Computed values

ZrGe₂S₅Te (Cm) was studied in rVV10, where its E_f equals -0.6 eV atom⁻¹. Within DD-PBE0, CuScS₂ (I-42d) (+3.38% shear strain between [001] and [110]) is found to have a computed min. direct gap of 2.281 eV. Experimentally, unstrained CuScS2 (P3m1) has a smallest direct gap of 2.3 eV (optical absorption). Ba₂IrO₄ (I4/mmm) (-0.5% uniaxial strain along [110]) was studied in PBEsol, where its volume per atom equals 15 Å3/atom. Within PET-MAD-S 1.6 (machine-learned potential), Ti₆Si₂C (P4/mmm) is found to have a Hill shear modulus of 65.66 GPa, a modulus of elasticity (Hill average) of 169.7 GPa, a C11 of 238.6 GPa, a C12 of 105.9 GPa, a C13 of 94.65 GPa and a C33 of 176.1 GPa. Within r2SCAN, ordered Ba₀.₂₅Sr₀.₇₅O (Pm-3m) (+1% biaxial strain in the (001) plane) (remark: without LO-TO splitting) is found to have a maximum zone-center phonon frequency (no LO-TO splitting) of 310 cm^-1. AgInSSe (I2₁2₁2₁) was studied in optB88-vdW, where its computed band-gap energy equals 0.1 eV. NaLi3Sr2Se4 (Cm) was studied in PET-MAD-S 1.6 (machine-learned potential), where its volume per atom equals 24 Å3/atom. TiV₂O₄ (Imma) was studied in optPBE-vdW, where its magnetic moment equals 0.0 Bohr magnetons per atom. Within PBEsol, BaGa4Zn3 (P4/mmm) is found to have an average DOS within approximately ±0.2 eV of the Fermi level of 0.401 states/eV per atom, a Hill shear modulus of 28.27 GPa, a modulus of elasticity (Hill average) of 73.18 GPa, a C11 of 86.90 GPa, a C12 of 45.17 GPa and a C13 of 39.68 GPa. Within SevenNet-l3i5 (machine-learned potential), ordered BaHf₀.₅Ti₀.₅RhP₂ (C222) is found to have a bulk elastic modulus of 76 GPa. Ti3Mg2 (R-3m) (-2.4% biaxial strain in the (0001) plane) was studied in MACE-MPA-0 (machine-learned potential), where its energy relative to the unstrained structure equals 9.834 meV atom⁻¹ and its average in-plane stress (tensile positive) equals -3.687 GPa. MnRuSn₄ (I422) was studied in HSE06, where its magnetic moment equals 0.6 Bohr magnetons per atom.